1. α-cristobalite SiO2 [P43212], (001) surface, 8.6 Å film: DFT (LDA) VBM depth below vacuum 8.15 eV [observed: SiO2 (amorphous): ionisation energy 9.4 eV]
2. trigonal ordered Ga₀.₅Al₀.₅N [P3m1, trigonal], (112̄0) facet, slab thickness = 9.4 Å: DFT-HSE06 computed Eg (direct) 3.610 eV
3. tetragonal Fe₂PdRu [P4/mmm, tetragonal], (110) facet, slab thickness = 4.2 Å: DFT-PBEsol (remark: not the ground state) mean nearest-neighbour (NN) spacing 2.490 Å, film thickness measured between the outermost atomic centers 2.338 Å, shortest interatomic distance 2.449 Å
4. ordered In₀.₅Ga₀.₅S₀.₅Se₀.₅, Pb incorporated on the In sublattice (Pb_In) in a sheet, substituted fraction x = 1/9: PBE+D3 (remark: doubtful) electron work function 5.01 eV
5. orthorhombic Al₃N₂P [Imm2, orthorhombic]: DFT-PBE ΔEf -0.95 eV/atom
6. rhombohedral copper chromium disulfide (CuCrS₂) [R3m, rhombohedral], (112̄0) facet, slab thickness = 6.9 Å: WC largest local magnetic moment (spin contribution) 2.735 μB
7. trigonal ordered GaP₀.₅Sb₀.₅ [P3m1, trigonal], (112̄0) facet, slab thickness = 4.1 Å: DFT-PBEsol VBM depth below vacuum 5.37 eV
8. delta-molybdenum mononitride [P6₃mc, hexagonal], Sn incorporated on the Mo sublattice (Sn_Mo) (site 2 of 2), dopant: Sn, 4.17%: DFT-r2SCAN a 5.769 Å, cell length c 5.658 Å, average bond length at the dopant site (6 nearest neighbors) 2.186 Å, per-atom volume change ΔV/V0 1.026 %
9. hexagonal Mg₅Pb [P6̄2m, hexagonal]: PET-MAD-S 1.6 (machine-learned potential) ΔEf -0.04 eV/atom
10. Ga2AsSb [R3m], Sn substituting for Sb (site 2 of 2), 1 in 8: DFT-r2SCAN density of states within about 0.4 eV of the Fermi energy 0.082 states/eV per atom
11. orthorhombic Ge₂O₆Zr [C222, orthorhombic]: DFT-PBE volume 19.9 Å³ per atom
12. orthorhombic ordered Mg₀.₅Cd₀.₅S₀.₇₅Se₀.₂₅ [Cmmm, orthorhombic], Sb incorporated on the Se sublattice (Sb_Se), biaxial ε∥ = -1% on (010) ≡ {001}_tet, doping level 1/4: DFT-HSE06 computed energy of the lowest unoccupied state relative to the highest occupied state 0.000 eV, net spin magnetic moment per cell 1.006 μB, largest local magnetic moment (spin contribution) 0.280 μB
13. monoclinic S₄SnV [P2/m, monoclinic]: DFT (LDA) density of states within about 0.2 eV of the Fermi energy 0.457 states/eV per atom, degree of spin polarisation around EF 31.98 %, largest local magnetic moment (spin contribution) 0.666 μB
14. L12 Ni3Mn [Pm-3m], (111) surface, 6.1 Å film: PW91 net spin moment 1.36 μB/atom
15. Mg5ZnO6 [Cmmm], neutral O vacancy (site 2 of 4), 24-atom cell, from the pure elements: SevenNet-l3i5 (machine-learned potential) E_f 7.07 eV
16. orthorhombic ordered Al₀.₅In₀.₂₅Ga₀.₂₅Te [I222, orthorhombic]: DFT-PBEsol volume 27.4 Å³ per atom
17. rock-salt lutetium monosulfide, (110) facet, slab thickness = 5.6 Å: PBE+D3(BJ) electron work function 3.12 eV
18. orthorhombic CoRuSi₄ [Pmmn, orthorhombic]: DFT-r2SCAN density of states within about 0.4 eV of the Fermi energy 0.254 states/eV per atom
19. trigonal AlGaInP₃ [P3m1, trigonal]: PET-OMat-S (machine-learned potential) bulk modulus K 71 GPa
20. BiSb3Se2Te4, sheet: DFT-PBEsol a 4.183 Å, lattice constant b 7.259 Å, thickness between the outermost atoms 7.086 Å
21. monoclinic AlGaInN₃ [P2₁, monoclinic], (001) facet, slab thickness = 9.8 Å: PBE0@PBE computed Eg (direct) 3.485 eV
22. CdCuGe [Ima2]: PET-MAD-S 1.6 (machine-learned potential) volume 16.8 Å³ per atom
23. wurtzite indium nitride [P6₃mc, hexagonal]: PET-OMat-S (machine-learned potential) volume 16.1 Å³ per atom [observed: volume 15.39 Å³/atom (diffraction)]
24. monoclinic ordered WSe₁.₅S₀.₅ [Cm, monoclinic], two-dimensional structure, 1L: optB88-vdW (remark: doubtful) EA 3.56 eV